DFT results

Sn$_{2}$OF$_{2}$ (C2/m, no. 12), +1% biaxial strain in the (001) plane, other dimensions held
functional: HSE06@PBE
calculated direct gap E$_{g}$,dir: 3.462 eV

cubic AlF$_{3}$
functional: GW (G0W0@PBEsol)
calculated direct gap E$_{g}$,dir: 13.16 eV
experiment: AlF3 (R-3c): band gap = 11.0 eV (approximate value)

GeSi$_{2}$N$_{4}$ (P2$_{1}$/m, no. 11)
functional: GGA-PBE
calculated direct gap E$_{g}$,dir: 3.837 eV

ordered Ga$_{0.5}$Al$_{0.5}$N (P3m1, no. 156), +1.6% biaxial strain in the (0001) plane
functional: WC
calculated direct gap E$_{g}$,dir: 2.583 eV

LiTlF4 (R-3m)
functional: PBE0@PBE
calculated direct gap E$_{g}$,dir: 5.578 eV

Cs2TeI6 (Fm-3m), +3.6% shear strain between [110] and [001]
functional: PBEsol+D3(BJ)+SOC
calculated direct gap E$_{g}$,dir: 1.120 eV

SiO$_{2}$ (P6$_{2}$22, no. 180), -2.4% biaxial strain in the (10-10) plane
functional: HSE06@PBE
calculated direct gap E$_{g}$,dir: 7.632 eV
experiment: unstrained SiO2 (P42/mnm): optical gap = 8.75 eV (single crystal, 290 K, optical absorption threshold)

TiAsCl (P3m1, no. 156), -0.5% biaxial strain in the (0001) plane
functional: PBEsol0
calculated direct gap E$_{g}$,dir: 2.194 eV

ordered Ge$_{0.5}$Si$_{0.5}$O$_{2}$ (Cmmm, no. 65), +1.5% uniaxial strain along [100]
functional: GW (G0W0@PBE)
calculated direct gap E$_{g}$,dir: 5.431 eV

ordered AlP$_{0.5}$As$_{0.5}$ (R3m, no. 160), -1.5% uniaxial strain along [0001]
functional: HSE06@PBE
calculated direct gap E$_{g}$,dir: 2.943 eV

HfSi$_{2}$O$_{6}$ (C222, no. 21)
functional: rVV10
calculated direct gap E$_{g}$,dir: 4.659 eV

B5P3As2 (R3m), -3% uniaxial strain along [0001]
functional: GFN1-xTB (tight binding)
calculated direct gap E$_{g}$,dir: 2.405 eV

SnGeSiO6 (P2)
functional: LAK
calculated direct gap E$_{g}$,dir: 3.354 eV

Sn$_{2}$ScKO$_{6}$ (P4/mmm, no. 123)
functional: GGA-PBE
calculated direct gap E$_{g}$,dir: 1.937 eV

NaAsSeTe (P3m1, no. 156), on the lattice of NaSbSeTe
functional: HSE06 hybrid DFT
calculated direct gap E$_{g}$,dir: 0.711 eV

ordered LiTa$_{0.5}$Nb$_{0.5}$O$_{3}$ (R$\bar{3}$, no. 148)
functional: DFT-LDA
calculated direct gap E$_{g}$,dir: 2.897 eV